We ran HSE06 on strontium manganite (SrMnO3) (space group Pm-3m, #221) and found that its theoretical least direct gap is 1.90 eV. Measurements on SrMnO3 (4H hexagonal perovskite, P63/mmc) find a band gap of 2.5 eV (film, UV-Vis transmission).
When Na2Mn3Br6Cl2 (space group R-3m) is calculated with HSE06, the theoretical least direct gap is 4.47 eV.
When EuGdAgTe3 (space group P21/m) is calculated with HSE06, the theoretical least direct gap is 0.82 eV.
We ran HSE06 on Fr2NaTlCl6 (space group Fm-3m, #225) and found that its theoretical least direct gap is 3.16 eV, its theoretical band gap with spin-orbit coupling is 3.14 eV and its theoretical least direct gap with spin-orbit coupling is 3.14 eV.
When K2RhF8 (space group C2/m, #12) is calculated with HSE06, the theoretical least direct gap is 2.16 eV.
When Ni3(PO4)(P2O7) (space group P21/c, #14) is calculated with HSE06, the theoretical least direct gap is 1.02 eV.
When Hg2IrF8 (space group C2/m) is calculated with HSE06, the theoretical least direct gap is 2.09 eV.
When RbPrHgSe3 (space group Cmcm, #63) is calculated with HSE06 (remark: 4f levels left out), the theoretical least direct gap is 2.14 eV, the theoretical band gap with spin-orbit coupling is 2.02 eV and the theoretical least direct gap with spin-orbit coupling is 2.02 eV.